Computed values

Compound & Symmetry & Theory & Result & measured \\
\hline
marcasite-type osmium diphosphide & - & revPBE+D3 & lattice constant a 5.073 Å; lattice constant b 5.864 Å; lattice constant c 2.887 Å & a = 5.101, b = 5.902, c = 2.918 Å (diffraction, on the paper's own axes) \\
pyrite-type nickel disulphide & - & optB86b-vdW & lattice constant a 5.603 Å & a = 5.68 Å (cubic) \\
orthoferrite YbFeO3 & Pnma & DFT-PBEsol & lattice constant a 5.411 Å; lattice constant b 7.348 Å; lattice constant c 5.146 Å & a = 5.557, b = 7.57, c = 5.231 Å (powder XRD, on the paper's own axes) \\
orthorhombic barium dihydride & - & vdW-DF2 & lattice constant a 6.969 Å; lattice constant b 4.194 Å; lattice constant c 8.013 Å & a = 6.792, b = 4.168, c = 7.858 Å (diffraction, on the paper's own axes) \\
rock-salt potassium bromide & - & rev-vdW-DF2 & lattice constant a 6.570 Å & a = 6.59 Å (298 K) \\
L12 ScAl3 & Pm-3m & revPBE+D3 & lattice constant a 4.023 Å & a = 4.103 Å (L12 ordered cubic, 300 K) \\
orthorhombic GaSm$_{4}$SbS$_{9}$ & Aea2, No. 41 & DFT-PBE & lattice constant a 13.737 Å; lattice constant b 14.103 Å; lattice constant c 14.433 Å & a = 13.64, b = 13.983, c = 14.166 Å (293 K, diffraction, on the paper's own axes) \\
orthorhombic Sr$_{4}$V$_{2}$O$_{21}$Se$_{6}$ & Fdd2, No. 43 & AM05 & lattice constant a 12.106 Å; lattice constant b 25.879 Å; lattice constant c 13.120 Å & a = 12.158, b = 25.161, c = 12.859 Å (296 K, diffraction, on the paper's own axes) \\
cubic dimagnesium germanide & - & DFT (LDA) & lattice constant a 6.285 Å & a = 6.385 Å \\
orthorhombic Cr$_{3}$B$_{4}$ & Immm, No. 71 & DFT (r2SCAN) & lattice constant a 2.913 Å; lattice constant b 3.066 Å; lattice constant c 12.849 Å & a = 2.949, b = 2.992 Å (powder, X-ray diffraction, on the paper's own axes) \\
tetragonal TiCu$_{2}$Rb$_{2}$S$_{4}$ & P4$_{2}$/mcm, No. 132 & HSE06+D3 & lattice constant a 5.516 Å; lattice constant c 12.884 Å & a = 5.605, c = 13.154 Å (153 K, X-ray diffraction) \\
tetragonal AuHf$_{2}$ & I4/mmm, No. 139 & DFT-PBE & lattice constant a 3.249 Å; lattice constant c 11.736 Å & a = 3.231, c = 11.606 Å (diffraction) \\
orthorhombic Cu$_{3}$Bi$_{6}$S$_{10}$I & Pnma, No. 62 & r²SCAN+D4 & lattice constant a 17.481 Å; lattice constant b 3.982 Å; lattice constant c 27.293 Å & a = 17.476, b = 4.008, c = 27.391 Å (296 K, diffraction, on the paper's own axes) \\
orthorhombic CdYCsSe$_{3}$ & Cmcm, No. 63 & DFT (r2SCAN) & lattice constant a 4.279 Å; lattice constant b 16.152 Å & a = 4.239, b = 15.819, c = 11.064 Å (153 K, diffraction, on the paper's own axes) \\
C15 Pt$_{2}$Er & - & DFT (r2SCAN) & lattice constant a 7.599 Å & a = 7.575 Å (diffraction) \\
AlCl3 & C2/m & r²SCAN+D4 & lattice constant a 5.935 Å; lattice constant b 10.273 Å; lattice constant c 6.181 Å; cell angle β 108.19 degrees & a = 5.914, b = 10.234, c = 6.148 Å (diffraction structure refinement, on the paper's own axes) \\
trigonal europium cadmium phosphide EuCd$_2$P$_2$ & P$\bar{3}$m1, trigonal & DFT-PBE & lattice constant a 4.360 Å; lattice constant c 7.073 Å & a = 4.325, c = 7.177 Å (trigonal CaAl2Si2-type, 298 K, XRD) \\
orthorhombic NaAsSe$_{2}$ & Pbca, No. 61 & DFT (LDA) & lattice constant a 5.661 Å; lattice constant b 23.422 Å; lattice constant c 11.496 Å & a = 5.83, b = 24.27, c = 11.82 Å (diffraction, on the paper's own axes) \\
NbAu2 & P6/mmm & optB88-vdW & lattice constant a 4.691 Å; lattice constant c 2.763 Å & a = 4.61, c = 2.72 Å (diffraction) \\
orthorhombic strontium metaplumbate & - & hybrid DFT (HSE06) & lattice constant a 5.967 Å; lattice constant b 8.319 Å; lattice constant c 5.845 Å & a = 5.951 Å (powder X-ray diffraction, on the paper's own axes) \\
half-Heusler lithium zinc phosphide & - & r²SCANh & lattice constant a 5.705 Å & a = 5.78 Å (antifluorite type) \\
tetragonal La$_{5}$Si$_{3}$ & I4/mcm, No. 140 & revTPSS & lattice constant a 7.973 Å; lattice constant c 13.681 Å & a = 7.95 Å \\
rock-salt lanthanum monosulphide & Fm-3m, No. 225 & MS2 & lattice constant a 5.852 Å & a = 5.86 Å (NaCl type) \\
Sr2Co2O5 & Ima2 & revTPSS & lattice constant a 16.083 Å; lattice constant b 5.436 Å; lattice constant c 5.368 Å & a = 5.47, b = 5.574, c = 15.745 Å (brownmillerite, on the paper's own axes) \\
tetragonal tellurium(IV) iodide (TeI$_{4}$) & I4$_{1}$/amd, No. 141 & r²SCAN+D4 & lattice constant a 17.071 Å; lattice constant c 11.907 Å & a = 16.12, c = 11.2 Å (tetragonal, X-ray diffraction) \\
monoclinic antimonic oxide (Sb$_{2}$O$_{5}$) & C2/c, No. 15 & r²SCANh & lattice constant a 12.648 Å; lattice constant b 4.782 Å; lattice constant c 5.428 Å; cell angle β 103.79 degrees & a = 12.65, b = 4.78, c = 5.42 Å (powder, X-ray diffraction, on the paper's own axes) \\
BiCdO2Cl & P21/m & rev-vdW-DF2 & lattice constant a 6.115 Å; lattice constant b 4.195 Å; lattice constant c 7.588 Å; cell angle β 100.42 degrees & a = 7.588, b = 4.14, c = 6.059 Å (293 K, powder X-ray diffraction, on the paper's own axes) \\
monoclinic copper germanium sulphide & - & DFT (r2SCAN) & lattice constant a 6.423 Å; lattice constant b 11.211 Å; lattice constant c 6.443 Å; cell angle β 109.05 degrees & a = 5.3 Å (on the paper's own axes) \\
rock-salt CrN & Fm-3m & r²SCAN+D4 & lattice constant a 4.129 Å & a = 4.14 Å (fcc metal lattice, 298 K) \\
Co3Al2Si3O12 & Ia-3d & vdW-DF2 & lattice constant a 11.719 Å & a = 11.459 Å (diffraction) \\
Heusler SnHfNi$_{2}$ & - & HSEsol & lattice constant a 6.172 Å & a = 6.24 Å (diffraction) \\
sillenite TiBi$_{12}$O$_{20}$ & - & vdW-DF-cx & lattice constant a 10.134 Å & a = 10.176 Å (γ, bcc sillenite) \\